How well do first-principles methods describe NaAuS4O14 (P21/c)?

Volume. Calculations give 14.75 Å³/atom with r2SCAN meta-GGA. Measurements give 14.28 Å³/atom (153 K, diffraction).